DFT results

We ran BEEF-vdW on tetragonal Ag1 Ti2 (I4/mmm) and found that its ΔHf is -0.03 eV/atom. When it is measured, the formation enthalpy is -6.901 kJ/mol (powder, direct synthesis calorimetry).

We ran PBE0 on tetragonal Au2 Tm1 (I4/mmm) and found that its ΔHf is -0.92 eV/atom.